Computed values

As measured, bulk Co2Ge (hexagonal, P63/mmc) has a band gap of 0 eV (metallic, no gap).
Task: estimate the HSE result for the (001) facet of dicobalt germanide (P4/nmm) (17.5 Å film).
Answer: theoretical energy gap 0.00 eV

Task: estimate the r²SCAN+SOC result for the (001) facet of Nb$_{11}$Ta (Immm) (14.8 Å film).
Answer: theoretical energy gap 0.00 eV

Experiment gives bulk Ni3Sn (P63/mmc) a band gap of 0 eV (metallic, no gap).
Task: estimate the r²SCAN result for the (111) facet of L12 Ni$_3$Sn (Pm$\bar{3}$m) (8.5 Å film).
Answer: theoretical energy gap 0.00 eV

Experiment gives bulk AuSn (B8_1, P63/mmc) a band gap of 0 eV (a metal, no gap).
Q: What does DFT-LDA give for the (100) facet of AuSn (Pnma) (17.3 Å film)?
A: The theoretical energy gap is 0.00 eV.